monoclinic AsK3Nb2Se11 (Cc, No. 9) by GGA-PBEsol -> a 14.793 angstrom, b lattice parameter 12.964 angstrom, c 9.754 angstrom, beta 99.17 °
alpha-Al2O3 (R-3c, No. 167) by RPBE -> elastic stiffness constant C33 436 GPa, elastic stiffness constant C44 122 GPa, elastic stiffness constant C66 143 GPa [experimental value: C33 498.1 GPa (single crystal, 300 K), C44 147 GPa (trigonal, single crystal, 298 K, adiabatic), C66 167 GPa (trigonal, single crystal)]